We ran r²SCAN+D3(BJ)+SOC on antimony at the tin position in Ti₂CSn MAX phase (+1.6% biaxial strain in the (0001) plane (indexed on the ordered cell), 1 in 8) (remark: doubtful: it includes the strain energy of another functional's geometry) and found that its substitution energy is 0.04 eV.
When a neutral N-on-C antisite (site 1 of 2) in Nb4C3N (Fmm2) (24-atom cell) is calculated with SCAN, the N(E) within ~0.4 eV of EF is 0.588 states/eV per atom.
When orthorhombic C1 N4 Ti4 V1(001) (Immm) (t_film = 7.4 Å) is calculated with GGA-PBE (remark: doubtful: it includes the strain energy of another functional's geometry), the surface energy γ is 2.78 J/m^2.
When B2 HfRu(110) (Pm3̄m) (t_film = 9.1 Å) is calculated with PET-OMat-S (machine-learned potential), the surface energy γ is 2.18 J/m^2.
When the (010) surface of Ga3AlS6 (Cm) (5.5 Å film) is calculated with GGA-PBE (remark: doubtful: the cells may differ in a second way, such as a distortion that only some of them made, so their differences needn't come from the stated change), the valence band maximum below the vacuum level is 5.86 eV.
We ran GGA-PBE on tetragonal Al1 Co2 Nb1 (P4/mmm) and found that its N(E) within ~0.2 eV of EF is 0.751 states/eV per atom, its ⟨vF⟩ is 3.754 10⁵ m/s, its shear modulus (VRH average) is 91.72 GPa, its isotropic Young's modulus in the Voigt–Reuss–Hill (VRH) scheme is 237.6 GPa, its elastic stiffness c11 is 303.0 GPa and its elastic stiffness c12 is 132.6 GPa.
We ran GGA-PBEsol on a neutral strontium vacancy defect (6-fold site) in trigonal Cl1 Sb1 Sr2 (P3m1) (36-site supercell) (remark: doubtful: the moment doesn't fit the electron count, so bands are partly filled on this k-mesh) and found that its total spin moment per cell is 0.519 μB and its highest spin moment of any atom is 0.057 μB.
When the (100) surface of CsSrBr3 (Pnma) (8.4 Å film) is calculated with HSE06@PBE, the electron affinity (EA) is 2.04 eV.
When monoclinic Hf3 O8 V1 (Cm) is calculated with PET-OMat-S+D3(BJ) (machine-learned potential), the atomic volume is 13.9 Å^3/atom.
When a neutral gallium vacancy defect (site 2 of 3) in monoclinic ordered In₀.₅Ga₀.₅N (Cm) (36-site supercell) is calculated with DFT-LDA, the total spin moment per cell is 2.924 μB and the highest spin moment of any atom is 0.731 μB.
When the (010) surface of TiPdSi2 (P21/m) (3.5 Å film) is calculated with WC, the work function φ is 4.49 eV.
When ZnO (F-43m) is calculated with WC, the atomic volume is 11.8 Å^3/atom. In experiments on ZnO (P63mc), the volume is 11.90 Å³/atom (293 K, diffraction).
When tetragonal Ge1 O8 Si2 W1 (I4̄2m) is calculated with rev-vdW-DF2 (remark: doubtful: the cell and its end members may not have kept one structure), the mixing energy relative to SiGeO₄ and SiWO₄ in the P4̄m2 structure is 31.63 meV atom⁻¹.
When Na2LiN3O6 (Imm2) is calculated with GGA-PBEsol, the mean electronic dielectric constant ε∞ is 2.420 and the directionally averaged long-wavelength refractive index is 1.556.
When the (0001) surface of SiSn (P-6m2) (21.1 Å film, hydrogen-capped) is calculated with HSE, the valence band maximum below the vacuum level is 4.68 eV.
When alpha-cristobalite germanium dioxide is calculated with HSE06@PBE, the computed bandgap energy is 5.30 eV. Experiment gives GeO2 (rutile, P42/mnm) a band gap of 4.68 eV (10 K, optical absorption).